[PET-OMat-S (machine-learned potential)] Zr2WSiO8 (space group R3m, No. 160): volume per atom = 26.9 Å³/atom
[GGA-PBE] lead indium niobium oxide Pb2InNbO6 (space group Amm2, No. 38), (100)-plane biaxial strain: +1%: volume per atom = 15.3 Å³/atom
[r²SCAN] tantalum tungsten molybdenum carbide TaW2Mo2C5 (space group P3m1, No. 156): volume per atom = 10.6 Å³/atom
[GGA-PBE] ordered Hg2Sn0.5Ge0.5Se4 (space group C2, No. 5), ε_[010] = +1.2%, uniaxial: volume per atom = 29.3 Å³/atom
[GGA-PBEsol] tin carbide Sn7C (space group Amm2, No. 38): volume per atom = 29.2 Å³/atom
[SevenNet-l3i5 (machine-learned potential)] potassium niobium oxide KNbO3 (space group Amm2, No. 38): volume per atom = 13.7 Å³/atom; vs measured: volume 12.94 Å³/atom (diffraction)
[r2SCAN+rVV10] niobium selenide NbSe2 (space group P63/mmc, No. 194): volume per atom = 22.2 Å³/atom; vs measured: volume 21.44 Å³/atom (diffraction)
[GGA-PBE] hafnium molybdenum sulfide HfMoS5 (space group I4mm, No. 107): volume per atom = 34.6 Å³/atom
[LDA] niobium tungsten molybdenum selenide NbW2MoSe8 (space group Imm2, No. 44), at 1.5 gigapascals: volume per atom = 19.3 Å³/atom
[GGA-PBEsol] gamma-CuBr (space group F-43m, No. 216): volume per atom = 22.0 Å³/atom; vs measured: volume 23.09 Å³/atom (diffraction)
[SevenNet-l3i5 (machine-learned potential)] silver zinc lead sulfide Ag2ZnPbS4 (space group I-42m, No. 121), (100)-plane biaxial strain: +2.4%: volume per atom = 24.4 Å³/atom
[GGA-PBE] sodium niobium oxide NaNbO3 (space group R3m, No. 160): volume per atom = 12.7 Å³/atom; vs measured: NaNbO3 (Pbcm): volume 11.92 Å³/atom (diffraction)
[Vashishta (force field)] ZB InP, ε_[001] = +1.6%, uniaxial: volume per atom = 25.4 Å³/atom; vs measured: unstrained InP (F-43m): volume 25.27 Å³/atom (diffraction)
[GGA-PBE] Nb2WVO8 (space group C2/m), +1.6% biaxial strain in the (100) plane (remark: not the ground state): volume per atom = 11.6 Å³/atom
[MACE-MPA-0 (machine-learned potential)] tungsten titanium vanadium oxide WTiV2O8 (space group P2/m, No. 10), ε_[001] = -1.5%, uniaxial: volume per atom = 11.1 Å³/atom
[GGA-PBE] hafnium nickel silicide HfNi2Si2 (space group I4/mmm, No. 139), at 3 gigapascals: volume per atom = 13.4 Å³/atom